## RuPdSi₄ (R3̄m, #166), -0.5% isotropic strain within the (0001) plane
MACE-MPA-0 (machine-learned potential) results
remark: doubtful: it relaxed to a cell whose proportions differ from the given one's by over 8%
volume: 15.8 Å³/atom

## Ba₂ZrTiO₆ (Fm3̄m, #225), -1.5% [110] uniaxial strain
PET-OMAD-S (machine-learned potential) results
volume: 13.4 Å³/atom

## Sr3GaNbO7 (I4mm)
DFT (PBEsol) results
volume: 13.4 Å³/atom

## WO3 (Pm-3m)
WC results
volume: 13.7 Å³/atom
expt.: WO3 (P21/c): volume = 13.24 Å³/atom (diffraction)

## RhPtAl₂ (P4/mmm, #123), -2.25% isotropic strain within the (001) plane
PW91 results
volume: 14.2 Å³/atom

## Ta₃SnS₆ (P6₃/mcm, #193)
DFT (PBE) results
volume: 21.5 Å³/atom

## tetragonal PbTiO₃ (P4mm, #99)
SevenNet-0 (machine-learned potential) results
volume: 14.3 Å³/atom
expt.: volume = 12.67 Å³/atom (158 K, diffraction)

## WMoN₂ (Imm2, #44), -0.5% [100] uniaxial strain
DFT (PBEsol) results
volume: 9.9 Å³/atom